First-principles data

K₂LiScBr₆ [I4/m] was studied in r²SCAN+rVV10 (remark: doubtful: it includes the strain energy of another functional's geometry), where its ΔE_f equals -2.1 eV/atom.

Ge₂ZrSnO₆ [P4/mmm] was studied in LAK, where its ΔE_f equals -1.7 eV/atom.

Within r2SCAN meta-GGA, SnGe₄S₂Te₃ [I4mm] is found to have a ΔE_f of 0.0 eV/atom.

Cr₄Cu₂CN [Pmm2] (+1.5% axial strain in the [001] direction) was studied in GGA-PBEsol (remark: doubtful), where its d_max from C to its first coordination shell equals 1.978 Å and its ⟨ε_⊥⟩ equals -0.275 %.

Within DFT-LDA, InNiF₆ [R3̄] (ISPIN = 1) is found to have a volume of 11 Å³ per atom.

Within r2SCAN meta-GGA, MgBePb2P4 [I-4] is found to have a Debye temperature (elastic) of 298.6 K.

Within HSE06 hybrid DFT, YGaSnSi [P4/mmm] ((110) in-plane biaxial strain of +3%, no out-of-plane cell relaxation) is found to have an electronic density of states near the Fermi level (within about 0.2 eV) of 0.331 states/eV per atom, a strain energy per atom of 19.61 meV atom⁻¹ and an average of the two in-plane principal stresses (tension taken as positive) of 4.572 GPa.

Within GGA-PBEsol, delafossite AgAlO₂ [R3̄m] (-1.5% axial strain in the [112̄0] direction) is found to have an E_onset (α = 10 μm⁻¹) of 2.856 eV, an optical reflectivity at a wavelength of 589 nm of 21.77 %, a real part of the complex refractive index at 589 nm of 2.750, an extinction coefficient at 589 nm of 0.000, a real part of the complex refractive index at 193 nm of 0.925 and an extinction coefficient at 193 nm of 0.874.

Within SevenNet-0 (machine-learned potential), Y₃Co₇Pd₂ [R3̄m] (remark: without LO-TO splitting) is found to have a highest optical phonon frequency at Γ of 253 cm-1.

Within optB88-vdW, Au₃Ga [R3] is found to have an electronic density of states near the Fermi level (within about 0.4 eV) of 0.234 states/eV per atom.

Within GGA-PBEsol, Ta₄Cr₃C₇ [R3] (120° magnetically ordered state) is found to have a net magnetic moment μ of 0.0 μ_B/atom.

AgAlS₂ [P3m1] (+1% axial strain in the [112̄0] direction) was studied in AM05, where its calculated smallest direct gap equals 1.948 eV. Experimentally, unstrained AgAlS2 (I-42d) has a band gap of 3.13 eV (single crystal, room-temperature gap).